DFT (LDA) predicts that a 2D slab of CuMg3Cl8 [P2/m, No. 10] (1 layer thick) (remark: doubtful: it includes the strain energy of another functional's geometry) has a formation energy per atom of -1.62 eV per atom.

DFT (LDA) predicts that a 2D slab of CrBr2 (chromium(II) bromide) [C2/m, No. 12] (4 layers thick) (remark: not the ground state) has a maximum site-projected spin moment of 3.907 μB.

hybrid DFT (HSE06) predicts that a 2D slab of Mo3Se2S4 has a calculated widest band gap in the vicinity of the Fermi level of 2.140 eV and a calculated energy gap between occupied and unoccupied states of 2.140 eV.

DFT-PBEsol predicts that Ni (nickel) has a cell volume per atom of 10.4 A^3/atom. In the lab, it shows a volume of 10.94 Å³/atom (diffraction).

DFT-PBE gives Li substituting for Co in CsCl-type SiCo [Pm-3m] (1 in 16) an a-axis lattice constant of 2.788 Å, an average distance from the dopant site to its 8 nearest neighbors of 2.441 Å and a lattice volume change on a per-atom basis of 0.306 %.

LAK predicts that a neutral Sc vacancy in ScCu2N2I [P-6m2] (24-atom cell, from the pure elements) (remark: doubtful: it includes the strain energy of another functional's geometry) has an E_f of 3.73 eV.

MS2 predicts that YTaO4 (yttrium tantalate) [I-4m2, No. 119] has a calculated direct band gap of 3.152 eV. Experimentally, YTaO4 (C2/c) has an optical gap of 5.0 eV (single crystal, absorption edge from Tauc plots of polarized transmittance).

DFT-PBEsol gives Zr at the Hf position (ZrHf) in Fe2CrHf [P4/mmm, No. 123] (dopant: Zr, 12.5%) an electronic density of states near the Fermi level (within about 0.4 eV) of 1.226 states/eV per atom.